Computed values

CuAu2AsO4 (space group #1)
functional: GGA-PBEsol
remark: doubtful
c-axis length: 5.514 Å

SnHfSc (space group #129)
functional: HSE
electronic density of states near the Fermi level (within about 0.2 eV): 0.381 states/eV per atom

GaAl4Zn3 (space group #166)
functional: GGA-PBEsol
electronic density of states near the Fermi level (within about 0.2 eV): 0.348 states/eV per atom

B5P2AsSb2 (space group #160), R3m order with 12% unlike pairs
functional: PET-OMAD-S (machine-learned potential)
bulk modulus B0: 129 GPa

NbV2TiO8 (space group #10)
functional: LAK
calculated bandgap energy: 0.0 eV

CoMn3V2Ge2 (space group #160)
functional: MACE-MPA-0 (machine-learned potential)
bulk modulus B0: 192 GPa

Zn2SrK2S4 (space group #12)
functional: GGA-PBEsol
static k value: 10

ZnAl2Se4 (zinc aluminum selenide) (space group #166), +2% biaxial strain in the (0001) plane
functional: MACE-MPA-0+D3(BJ) (machine-learned potential)
cell volume per atom: 24 A^3/atom
experimental value: unstrained ZnAl2Se4 (I-4): volume 23.58 Å³/atom (diffraction)

Ga4Co6MoMn (space group #139)
functional: SevenNet-0 (machine-learned potential)
heat of formation: -0.2 eV atom⁻¹

Cu2Co5Cr (space group #139)
functional: HSE
remark: doubtful: the cell isn't fully relaxed
cell volume per atom: 12 A^3/atom

CaFe6Ni3As5 (space group P63/mmc)
functional: GGA-PBE
largest local spin magnetic moment μ_spin: 2.020 Bohr magnetons

LiCdBN2 (space group I-4m2)
functional: PET-OMAD-S (machine-learned potential)
heat of formation: -0.5 eV atom⁻¹

CuAu (space group #221), -2.4% biaxial strain in the (001) plane
functional: CHGNet 0.3.0 (machine-learned potential)
strain energy per atom: -0.805 meV per atom
mean in-plane stress σ∥ (positive = tensile): 0.524 GPa

CoMoTi2 (space group #225)
functional: OFR2
electronic density of states near the Fermi level (within about 0.2 eV): 0.980 states/eV per atom
average Fermi velocity: 3.154 10⁵ m/s

Cu3FeHf4 (space group #47), +2.4% biaxial strain in the (001) plane
functional: r²SCAN
magnetic moment: 0.1 μB/atom

Ba2HgSe2F2 (space group P-4m2)
functional: WC
elastic stiffness coefficient c13: 39.15 GPa
elastic stiffness coefficient c33: 56.96 GPa
elastic stiffness coefficient c44: 30.73 GPa
VRH Poisson's ratio: 0.293
aggregate compressional wave velocity VP: 3.532 km/s
transverse acoustic velocity vT in polycrystalline form: 1.913 km/s

C2H6Cl5SeTa (space group #36), +2.25% shear strain between [001] and [100]
functional: rVV10
remark: doubtful: the cell may not be fully relaxed
calculated lowest direct band-gap energy E_dir: 2.091 eV

Sc5MnPd4 (space group P4/mmm), spins ferromagnetic
functional: r²SCAN
remark: doubtful
cell volume per atom: 18 A^3/atom

MoSi2-type AlCr2, at 4 GPa
functional: HSEsol
calculated bandgap energy: 0.0 eV

GaNiPtTi (space group #216)
functional: r²SCAN
cell volume per atom: 14 A^3/atom

TaSSe, sheet, +1% uniaxial strain along a shortest lattice vector
functional: PET-OMat-S (machine-learned potential)
strain energy per atom: 0.622 meV per atom
uniaxial stress (tension positive): 0.643 N/m

AlY3Te6 (space group #148), at 4 GPa
functional: HSE
calculated bandgap energy: 0.6 eV

SnIn3Co2Cu2 (space group #25), on the lattice of Cu2Au2In3Sn
functional: DFT-LDA
electronic density of states near the Fermi level (within about 0.2 eV): 0.885 states/eV per atom
spin polarization near EF: -48.26 %
largest local spin magnetic moment μ_spin: 1.319 Bohr magnetons

MnAsSiO (space group #51)
functional: PBEsol+DMFT
remark: not the ground state
largest paramagnetic-state d-shell local moment at long times: 3.502 Bohr magnetons
largest instantaneous d-electron local moment: 3.689 Bohr magnetons